DFT results

Mg4ZnO5 in R-3m by LDA (remark: doubtful: it includes the strain energy of another functional's geometry) => formation energy per atom -2.77 eV per atom
In3P2As in Imm2, (010) surface, 12.8 Å film by RPBE => EA 4.13 eV
HfSSe in C2/m, 2D form, 2L by PBE+D3(BJ) => ionization potential 5.76 eV
HgZn2Te3 in P3m1 by PBEsol => mean atomic volume 30.1 Å^3/atom
K2BrI in P4/mmm, (110) surface, 14.8 Å film by WC => EA 1.44 eV
TaNb2N3 in Amm2 by PET-OMat-S (machine-learned potential) => mean atomic volume 11.1 Å^3/atom
GaAl2As2Sb in P3m1 by PBEsol => lowest zone-center optical phonon frequency (negative if imaginary) 46.36 cm^-1
WCr2Si6 in C222, neutral Cr_W defect, 36-atom supercell, elemental reference states by rVV10 (remark: doubtful: it includes the strain energy of another functional's geometry) => formation energy -0.57 eV
MoWTe4 in C2/m, 2D form, 4L by r2SCAN+rVV10 => ionization potential 4.92 eV
Hf4S2Se3Te3 in P3m1, neutral V_Se defect (site 2 of 3), 36-atom supercell by PBE+D3(BJ) => average outward displacement of the defect's nearest neighbors 0.264 Å, displacement d_max of the most displaced host atom 0.269 Å
Pd2Ni3(110) surface in I4/mmm, film 5.7 angstroms in thickness by PBE => net magnetic moment μ 0.57 μB per atom
WSTe in R3m, 2D form, layer number N = 1 by HSE06 (remark: doubtful) => EA 2.89 eV
GaAlN2, (11-20) surface slab, about 8 Å thick, with indium in place of the outermost gallium by r²SCAN => EA 3.74 eV
VSnS4 in C2/m by LDA (remark: doubtful: it includes the strain energy of another functional's geometry) => formation energy per atom -0.65 eV per atom
Si-I by GFN1-xTB (tight binding) => polycrystalline longitudinal elastic wave velocity vl 8.314 km/s, isotropic aggregate VS 4.705 km/s, elastic Debye temperature θD 556.1 K [measured: longitudinal speed of sound = 8.95 km/s (298 K, isotropic average from elastic moduli), transverse speed of sound = 5.4 km/s, Debye temperature = 645 K (single crystal, 280 K)]
cubic perovskite CaSnO3 in Pm-3m by MACE-MPA-0 (machine-learned potential) => mean atomic volume 13.5 Å^3/atom [measured: volume = 10.97 Å³/atom (diffraction)]
NaCl-type SnSe, Bi_Sn defect, with 25% bismuth by PBEsol => calculated E_gap (HOMO-LUMO) 0.000 eV
Na2PS3 in C2/m, neutral P_i defect, 36-atom supercell by PBE0 => calculated E_gap (HOMO-LUMO) 2.138 eV, total spin moment ms of the cell 1 μ_B, maximum site-projected spin moment 0.495 μ_B
MgAu2TiGe2 in R3m, Si_Ge defect (10-fold site), substituted fraction x = 1/8 by MACE-MPA-0+D3(BJ) (machine-learned potential) => substitution energy -0.01 eV
ThCr2Si2-type BaRu2As2(101) surface, film 11.9 angstroms in thickness by PBE => work function 4.15 eV
Cd2SSe in P3m1, Cu_Cd defect (next to 1 S and 3 Se), substituted fraction x = 1/18 by PBEsol => substitution energy 1.36 eV
Ni3Sn4(001) surface in C2/m, film 10.0 angstroms in thickness by PBEsol => work function 4.36 eV
HfZr2N3 in I4/mmm, (001) surface, 20.6 Å film by PBE => mean nearest-neighbor separation 2.252 Å, height difference between the highest and lowest nuclei in the film 18.38 Å, smallest interatomic separation 2.177 Å
CoPt(001) surface in C2/m, film 4.4 angstroms in thickness by PBEsol => average DOS within approximately ±0.2 eV of the Fermi level 1.196 states/eV per atom, spin polarization near EF -70.44 %, maximum site-projected spin moment 1.968 μ_B